As1 Ge1 Pd1 (space group F-43m)
functional: MACE-MPA-0 (machine-learned potential)
longitudinal wave speed cL in a polycrystal: 3.642 km s⁻¹
transverse wave speed cT in a polycrystalline solid: 1.242 km s⁻¹
Debye temperature (elastic): 157.9 K

Hg1 Te8 Zn7 (space group Pm), +3% biaxial strain parallel to (010), zero out-of-plane strain
functional: r²SCAN
average distance from each atom to its closest neighbor: 2.706 angstrom
d_min(Zn–first shell): 2.671 angstrom
longest Zn–neighbour distance in the first coordination sphere: 2.751 angstrom

Ba2 Ca1 Nb3 O9 (space group Cmmm), under uniaxial strain of +2% in the [100] direction, other dimensions fixed
functional: PET-OMAD-S (machine-learned potential)
strain energy per atom: 4.446 meV/atom
axial stress under uniaxial loading (tensile positive): 5.348 GPa

F5 K2 Na3 (space group I4/mmm)
functional: r²SCAN
remark: without LO-TO splitting
top zone-centre optical mode: 372 cm^-1

SnGeF8 (space group C2/m)
functional: PBE+D3
harmonic mean of the directional hole effective masses: 3.556 m₀

SnGeO4 (space group Cmmm), +1.5% uniaxial strain along [100], other dimensions held
functional: rigid-ion Morse (force field)
lowest optical-branch frequency at the BZ center (negative for an imaginary mode): 167.9 cm^-1

tetragonal BaTiO3 (space group P4mm), -3% biaxial strain in the (100) plane
functional: GW (G₀W₀@LDA)
calculated smallest valence-to-conduction band gap at the same k-point: 3.523 eV
measured: unstrained BaTiO3 (tetragonal, P4mm): smallest direct gap 3.05 eV (single crystal, 298 K, from k^2 extrapolation, optical absorption edge)

Ni3Zn3GaBi (space group Amm2)
functional: r²SCAN
calculated electronic band gap: 0.00 eV

HfTi2VSi4 (space group Pmmm)
functional: BLYP
remark: doubtful: it includes the strain energy of another functional's geometry
enthalpy of formation: -0.17 eV/atom

Ni1 Si2 Ta1 (space group I4/mmm)
functional: PBE
D(E) averaged from about 0.2 eV below to about 0.2 eV above EF: 0.794 states/eV per atom
Fermi-surface average of vF: 2.881 10⁵ m/s

In1 N2 Sc1 (space group R-3m), external pressure of 6 GPa
functional: PBE
lowest optical-branch frequency at the BZ center (negative for an imaginary mode): 136.8 cm^-1

As1 Ga3 P2 (space group P3m1)
functional: PET-MAD-S 1.6 (machine-learned potential)
enthalpy of formation: -0.49 eV/atom

Li4Cu2GeSb (space group P-4m2), +2.4% biaxial strain in the (100) plane
functional: PBE
c: 6.380 angstrom
density ρ: 4.793 g cm⁻³
average distance from each atom to its closest neighbor: 2.629 angstrom
d_min(Ge–first shell): 2.577 angstrom
longest Ge–neighbour distance in the first coordination sphere: 2.654 angstrom
strain perpendicular to the (100) plane: -0.867 %

Fe6 Ge6 Ti1 (space group P6/mmm)
functional: PBEsol
D(E) averaged from about 0.4 eV below to about 0.4 eV above EF: 0.940 states/eV per atom
spin polarization P close to the Fermi level: -20.49 %
highest spin magnetic moment among all atomic sites: 1.774 Bohr magnetons
measured: ordered moment 1.68 μB (for Fe, 2 K, powder neutron diffraction)

Ga1 In1 P1 Sb1 (space group R3m), +1.5% biaxial strain parallel to (0001), zero out-of-plane strain
functional: PBEsol
lowest optical-branch frequency at the BZ center (negative for an imaginary mode): 47.87 cm^-1

Ge1 Pb1 Se4 (space group Cmmm)
functional: PBEsol
remark: doubtful: it includes the strain energy of another functional's geometry
enthalpy of formation: 0.11 eV/atom